Simulation summary

formula, space group, method, volume [Å³/atom], measured
B1 PbSe, -, r²SCAN, 29.5, "volume = 28.67 Å³/atom (298 K, diffraction)"
CaCu, R-3m, SevenNet-l3i5 (machine-learned potential), 27.2, -
TaV3Rh4, "I4/mmm, tetragonal", GGA-PBEsol, 13.8, -
TiWCoCu, "Pmmm, orthorhombic", LDA, 12.6, -